DFT results

At the HISS level, Ta2NbN3 in Amm2 shows a density of states N(E) averaged over approximately EF ± 0.4 eV of 0.023 states/eV per atom. At the MACE-MPA-0 (machine-learned potential) level, ScInAl2O6 in P-3m1 shows a wavenumber of the lowest-lying optical phonon at the Brillouin zone centre (negative if imaginary) of 109.9 cm^-1. At the SevenNet-l3i5 (machine-learned potential) level, MgCdPtO4 in Imma, #74 shows a bulk modulus B0 of 125 GPa. According to r2SCAN, BaAu in P63/mmc has a volume per atom of 35 Å3/atom. In experiments on BaAu (Pnma), the volume is 32.83 Å³/atom (diffraction). According to HSE06, Ge3As4 in Fd-3m, #227 has a volume per atom of 22 Å3/atom. According to r2SCAN, Rb2PdAsP in P2_1/m, #11 (+1.2% biaxial strain parallel to (001)) (remark: without LO-TO splitting) has a top zone-centre optical mode of 405 cm^-1. At the HSE03 level, CsLaIn2I6 in R3, #146 (+1.6% equibiaxial strain in (0001), other strain components zero) shows a computed minimum vertical band gap of 3.087 eV. According to PBEsol+D3(BJ), Rb2Li2CaZnSe4 in C222, #21 ([010], [001] shear strain component = +1.12%) has a computed Eg of 2.2 eV. According to HISS+SOC, Ta3P5 in Cmcm, #63 has a computed Eg of 0.0 eV. According to HSE06, GeSi5C2 in Amm2 (at 1.5 GPa) has a density of states N(E) averaged over approximately EF ± 0.2 eV of 0.043 states/eV per atom. At the r²SCAN+D3(BJ) level, TaS2H in R3m, #160 shows a direction-averaged hole mass mh (harmonic mean) of 0.869 m0. According to WC, Rb2GaAlO4 in I-4, #82 has a volume per atom of 16 Å3/atom.